Simulation summary

| Compound | Symmetry | Case | Method | Formation energy [eV per atom] | observed |
|---|---|---|---|---|---|
| orthorhombic GaYO | Cmcm | - | r²SCAN+rVV10 | -2.3 | - |
| hexagonal AlMgCe3S7 | P6_3 | - | DFT-r2SCAN | -2.1 | - |
| monoclinic calcium pyrovanadate (Ca2V2O7) | C2/m | - | DFT-r2SCAN | -3.0 | Ca2V2O7 (P-1): formation enthalpy -3083.4 kJ/mol (298 K) |
| hexagonal Nb2Cs3Br9 | P6_3/mmc | - | r²SCAN+rVV10 | -1.6 | - |
| orthorhombic TaUFrO6 | Pnma | - | DFT-r2SCAN | -3.1 | - |
| tetragonal lanthanum oxybromide (LaOBr) | P4/nmm | - | r²SCAN+D4 | -3.3 | - |
| tetragonal Ga8AuRb3 | I-4m2 | - | DFT-r2SCAN | -0.2 | - |
| delafossite copper gallium oxide | R-3m | - | DFT-r2SCAN | -1.5 | - |
| hexagonal Zn2Ni3Y | P6/mmm | - | r²SCAN+rVV10 | -0.4 | - |
| Cs2Sn2Ge2O7 | P-3m1 | - | DFT-r2SCAN | -1.8 | - |
| Ti6C3O4 | C2/m | - | r²SCAN+rVV10 | -2.2 | - |
| MoSi2-type CuZr2 | - | - | r²SCAN+rVV10 | -0.1 | formation enthalpy -33 kJ/mol, or -0.114 eV per atom (by calorimetry) |
| hexagonal SrKP | P-62m | - | r²SCAN+rVV10 | -0.8 | - |
| ZrSiTe | P4/nmm | - | r²SCAN+D4 | -0.9 | - |
| monoclinic CoCuLi2O4 | P2/m | non-spin-polarized | r²SCAN+U | -1.4 | - |
| cubic InY3C | Pm-3m | - | r²SCAN+rVV10 | -0.7 | - |
| orthorhombic Cu5Te2Br | P2_12_12_1 | - | DFT-r2SCAN | -0.1 | - |
| tetragonal AlMo2B2 | P4/mbm | - | DFT-r2SCAN | -0.5 | - |
| tetragonal AgLaSb2 | P4/nmm | - | DFT-r2SCAN | -0.9 | - |
| trigonal WTa2Te6 | P3m1 | - | rev-vdW-DF2 | -0.2 | - |
| triclinic H3F6N | P1 | - | r²SCAN+D4 | -1.2 | - |
| monoclinic wolframite scandium niobate | - | - | DFT-r2SCAN | -3.4 | - |
| cubic SnAuSb | P2_13 | - | DFT-r2SCAN | -0.1 | - |
| orthorhombic lithium beryllium phosphate (LiBePO4) | Pna2_1 | - | r²SCAN+rVV10 | -2.7 | - |